Measurements on SiO2 (P42/mnm) find an optical gap of 8.75 eV (single crystal, 290 K, optical absorption threshold).
Task: estimate the RPBE result for fluorite-type SiO2.
Answer: calculated direct gap E_g,dir 2.118 eV

Q: What does HSE06@PBE give for GeSi2O6 (C222)?
A: The calculated direct gap E_g,dir is 6.453 eV.

Q: What does revPBE give for ordered BaZr0.5Ti0.5O3 (P4/mmm) (+1.5% uniaxial strain along [110], other dimensions held)?
A: The calculated direct gap E_g,dir is 2.009 eV.

Q: What does HSE06@PBE give for Hf4S7Se (P3m1) (-2.25% biaxial strain in the (0001) plane)?
A: The calculated direct gap E_g,dir is 1.494 eV.

Q: What does GW (G0W0@PBE) give for LuYO3 (P3m1) (+2% biaxial strain in the (0001) plane, other dimensions held) (remark: doubtful: the result may have an error that comes from the set-up or the analysis)?
A: The calculated direct gap E_g,dir is 4.645 eV.

Task: estimate the PBEsol result for ordered AlP0.5As0.25Sb0.25 (Pmm2) (at 4 GPa).
Answer: calculated direct gap E_g,dir 0.539 eV

Q: What does PBEsol give for Li2ClBr (P3m1) (-1% biaxial strain in the (0001) plane)?
A: The calculated direct gap E_g,dir is 4.994 eV.

Q: What does rev-vdW-DF2 give for Ge2As2STe4 (R3m) (-1% biaxial strain in the (0001) plane)?
A: The calculated direct gap E_g,dir is 0.543 eV.